Simulation summary

* Zn5S2Se3 (Imm2), +2.4% uniaxial strain along [010]: DFT-PBEsol (remark: without LO-TO splitting) maximum zone-center phonon frequency (no LO-TO splitting) 318 cm⁻¹
* Al1 As5 Ga2 Tl2 (I-4m2): PET-OMAD-S (machine-learned potential) (remark: without LO-TO splitting) maximum zone-center phonon frequency (no LO-TO splitting) 344 cm⁻¹
* C1 Ir1 Rh2 Y1 (P4/mmm): DFT-PBEsol (remark: without LO-TO splitting) maximum zone-center phonon frequency (no LO-TO splitting) 525 cm⁻¹
* B8 BaO, +2.4% strain along [1-100], no Poisson relaxation: PET-OMat-S (machine-learned potential) (remark: without LO-TO splitting) maximum zone-center phonon frequency (no LO-TO splitting) 400 cm⁻¹ [observed: unstrained BaO (Fm-3m): highest zone-centre phonon = 146 cm⁻¹ (infrared TO mode)]
* Au1 Ba2 Pt1 (Amm2): DFT-HSE06 (remark: without LO-TO splitting) maximum zone-center phonon frequency (no LO-TO splitting) 105 cm⁻¹
* WGe (P213): DFT-PBEsol (remark: without LO-TO splitting) maximum zone-center phonon frequency (no LO-TO splitting) 298 cm⁻¹
* Ag1 Ga2 Zr1 (P4/mmm), (001) in-plane biaxial strain of +1.5%: DFT-HSE06 (remark: without LO-TO splitting) maximum zone-center phonon frequency (no LO-TO splitting) 215 cm⁻¹
* zircon LuVO4, +2.4% (001) biaxial strain, out-of-plane dimension fixed: SevenNet-0+D3(BJ) (machine-learned potential) (remark: without LO-TO splitting) maximum zone-center phonon frequency (no LO-TO splitting) 853 cm⁻¹ [observed: unstrained LuVO4 (I41/amd): highest zone-centre phonon = 900 cm⁻¹ (single crystal, polarized micro-Raman spectroscopy)]
* Mg3Zn2Te5 (I-4m2), +1.5% uniaxial strain along [001]: DFT-r2SCAN (remark: without LO-TO splitting) maximum zone-center phonon frequency (no LO-TO splitting) 299 cm⁻¹
* Ag2 Hg1 Se1 Si1 Te3 (Cm): DFT (LDA) (remark: without LO-TO splitting) maximum zone-center phonon frequency (no LO-TO splitting) 376 cm⁻¹
* ordered InAs0.25Sb0.75 (Pmm2): DFT-r2SCAN (remark: without LO-TO splitting) maximum zone-center phonon frequency (no LO-TO splitting) 203 cm⁻¹
* MgScCu2 (P63/mmc): DFT-PBEsol (remark: without LO-TO splitting) maximum zone-center phonon frequency (no LO-TO splitting) 302 cm⁻¹
* ZnCrP2O7 (P1): DFT-PBEsol (remark: without LO-TO splitting) maximum zone-center phonon frequency (no LO-TO splitting) 1123 cm⁻¹
* Be2 Cd3 S3 Te2 (R3m): DFT-PBEsol (remark: without LO-TO splitting) maximum zone-center phonon frequency (no LO-TO splitting) 582 cm⁻¹
* ordered Cd0.75Hg0.25S0.5Se0.5 (R3m): Stillinger-Weber (force field) (remark: without LO-TO splitting) maximum zone-center phonon frequency (no LO-TO splitting) 363 cm⁻¹
* YGaAl2N4 (Pmm2), +3.6% uniaxial strain along [010]: DFT-r2SCAN (remark: without LO-TO splitting) maximum zone-center phonon frequency (no LO-TO splitting) 726 cm⁻¹